Calculated properties

1. As2BrLaO4 in P4/mmm: MACE-MPA-0 (machine-learned potential) volume 15.8 A^3/atom
2. Mo2NbTi in Imm2: BEEF-vdW volume 16.5 A^3/atom
3. AlBiSe in P21/m, +1.2% uniaxial strain along [010]: LDA volume 28.5 A^3/atom
4. L12 Pd3V: SevenNet-0 (machine-learned potential) (remark: not the ground state) volume 14.9 A^3/atom [experiment: Pd3V (I4/mmm): volume = 14.34 Å³/atom (diffraction)]
5. AtH2Na3 in I4/mmm, +2% biaxial strain in the (001) plane: rev-vdW-DF2 volume 22.3 A^3/atom
6. TaTiW2 in Fm-3m: optB88-vdW volume 16.5 A^3/atom
7. ordered Mg0.5Zn0.5S in R3m, -4.5% biaxial strain in the (0001) plane: AM05 volume 19.8 A^3/atom
8. AuGeZr4 in I422: PBEsol volume 20.0 A^3/atom
9. AsNi6Sn in P4/mmm: r²SCAN volume 11.9 A^3/atom
10. Se2Sn in P-4m2: r²SCAN+D3(BJ) volume 30.2 A^3/atom [experiment: Se2Sn (P-3m1): volume = 25.73 Å³/atom (diffraction)]
11. eta-Ti3N2 in R-3m, at 20 GPa: r²SCAN volume 10.3 A^3/atom
12. LuNbO4 in P4/nbm: SevenNet-l3i5 (machine-learned potential) volume 11.9 A^3/atom
13. Al2GaAs3 in R3: HSE06 volume 22.9 A^3/atom
14. AlI4Y in C2/m: LDA volume 37.1 A^3/atom
15. PdSe2I6 in P-1, at 4 GPa: LDA volume 28.6 A^3/atom
16. B1 SbY: PET-OMAD-S (machine-learned potential) volume 28.6 A^3/atom [experiment: volume = 29.28 Å³/atom (diffraction)]
17. TeZn: LDA volume 26.7 A^3/atom [experiment: volume = 28.08 Å³/atom (diffraction)]
18. CsF3Li2 in I4/mmm: PET-MAD-S 1.6 (machine-learned potential) volume 13.4 A^3/atom
19. AuBaSn in P63/mmc, +1.5% biaxial strain in the (11-20) plane: PBEsol volume 31.2 A^3/atom
20. CoPtW2 in Pmm2: AM05 volume 14.0 A^3/atom
21. AuCa2Ni2 in Immm: r²SCAN+rVV10 volume 18.9 A^3/atom
22. Al2CuLiSe4 in I-4: r²SCAN volume 22.2 A^3/atom
23. BiCaHMg in P4/nmm: TPSSh volume 21.9 A^3/atom
24. Ni2PtZn in I-4m2: rMS-RPBEl volume 12.4 A^3/atom